Simulation summary

Q: What does optB86b-vdW give for K2Hg3Sn2S8 (Aea2)?
A: The volume is 27.3 Å³ per atom.
As measured, it has a volume of 27.20 Å³/atom (293 K, diffraction).

Q: What does BLYP give for α-titanium aluminum carbide 312?
A: The elastic constant C33 is 267 GPa, the elastic constant C44 is 103 GPa and the elastic constant C66 is 127 GPa.

Q: What does r2SCANh give for zinc-blende GaSb (F-43m)?
A: The Debye temperature is 278 K.
Measurements on it find a Debye temperature of 269 K (from the low-temperature elastic constants, on a single crystal).

Task: estimate the r2SCAN result for Al5Co2 (P6_3/mmc).
Answer: volume 13.4 Å³ per atom
In experiments on it, the volume is 13.67 Å³/atom (diffraction).

Task: estimate the PET-MAD, harmonic, on a structure that the potential relaxed and DFT didn't result for rock-salt BaSe (Fm-3m).
Answer: TO phonon at Γ 109 cm⁻¹
When it is measured, the zone-centre TO phonon is 100 cm⁻¹.

Q: What does an optimally tuned hybrid with spin-orbit coupling give for chalcopyrite zinc germanium arsenide (I-42d) (at the r2SCAN geometry)?
A: The calculated least direct gap is 0.90 eV.
In the lab, ZnGeAs2 (I-42d) shows a band gap of 1.15 eV (chalcopyrite, 300 K).

Task: estimate the optB86b-vdW result for potassium lead chloride (P2_1/c) (remark: it relaxed far from the starting structure).
Answer: isotropic shear modulus 12.5 GPa, isotropic Young's modulus 32.6 GPa, isotropic Poisson's ratio 0.301, elastic constant C11 46.1 GPa, elastic constant C12 22.5 GPa and elastic constant C13 22.6 GPa
In the lab, it shows a shear modulus of 11 GPa (G44, approximate) and a Young's modulus of 24.9 GPa (E2, approximate).

Task: estimate the MS2 result for Be2SiO4 (R-3).
Answer: isotropic shear modulus 102 GPa, isotropic Young's modulus 260 GPa, isotropic Poisson's ratio 0.272, elastic constant C11 332 GPa, elastic constant C12 140 GPa and elastic constant C13 91.4 GPa
In experiments on Be2SiO4 (R-3), the shear modulus is 98.9 GPa (isotropic average of measured elastic constants), the C11 is 341.9 GPa, the C12 is 148 GPa and the C13 is 136 GPa (phenacite, single crystal, 298 K).

Task: estimate the r2SCANh result for mercurous sulfate (P2/c).
Answer: calculated band gap 3.13 eV

Q: What does DD-r2SCANH with spin-orbit coupling give for zinc gallate spinel (at the r2SCAN geometry)?
A: The calculated band gap is 5.64 eV.

Task: estimate the r2SCAN+rVV10 result for Sn3Hf5 (P6_3/mcm).
Answer: volume 21.6 Å³ per atom
Experimentally, it has a volume of 22.19 Å³/atom (diffraction).

Task: estimate the revPBE result for Al2Mg3Si3O12 (Ia-3d).
Answer: elastic constant C33 253 GPa, elastic constant C44 77.0 GPa and elastic constant C66 77.0 GPa
In the lab, it shows a C44 of 91.6 GPa (pyrope, garnet, single crystal, 298 K).